CsMnSb (P4/nmm), on the lattice of RbMnSb by GW (G0W0 from HSE06) -> calculated lowest direct band-gap energy E_dir 1.161 eV
Cu2ZnCdGa2S6 (P1), -1.2% biaxial strain in the (001) plane by DD-RSH-CAM -> calculated lowest direct band-gap energy E_dir 2.263 eV
KLaZr2O6 (P4/mmm) by DFT (PBEsol) -> calculated lowest direct band-gap energy E_dir 3.177 eV
C3H5N3O4 (Cc), at 3 GPa by DD-r²SCANH -> calculated lowest direct band-gap energy E_dir 6.805 eV
YbNbO4 (I41/amd) by DD-r²SCANH (remark: 4f levels left out) -> calculated lowest direct band-gap energy E_dir 6.764 eV; vs experiment: YbNbO4 (C2/c): optical gap = 4.9 eV (from a fit with excitons, not a Tauc plot, at room temperature, by diffuse reflectance, on a powder)
Ag2CdZn3Ga2S8 (P1), at 2 GPa by revPBE0 -> calculated lowest direct band-gap energy E_dir 3.546 eV
In3Al2P2Sb3 (R3m) by r²SCAN50 -> calculated lowest direct band-gap energy E_dir 2.352 eV
Cu2GeSe3 (Cmc21), -1.5% biaxial strain in the (010) plane, other dimensions held by HSE06 hybrid DFT -> calculated lowest direct band-gap energy E_dir 1.044 eV, strain energy per atom 4.683 meV/atom, ⟨σ∥⟩ (tension positive) -2.308 GPa; vs experiment: unstrained Cu2GeSe3 (Imm2): band gap = 0.78 eV (direct)
ZnSnGePAs (P1), +1% biaxial strain in the (001) plane by DFT (PBEsol) (remark: doubtful: the gap is so narrow that the bands may be crossed or inverted) -> calculated lowest direct band-gap energy E_dir 0.143 eV
Pb2MoO5 (I4mm) by HSE06 hybrid DFT -> calculated lowest direct band-gap energy E_dir 3.584 eV, harmonic average of the effective mass of holes over crystal directions 0.949 m_e
NiAs-type MgS (P63/mmc) by HISS -> calculated lowest direct band-gap energy E_dir 5.438 eV
TlNO2 (P3121), +1.2% biaxial strain in the (0001) plane by HSE06 hybrid DFT -> calculated lowest direct band-gap energy E_dir 3.320 eV, strain energy per atom 0.098 meV/atom, ⟨σ∥⟩ (tension positive) 0.306 GPa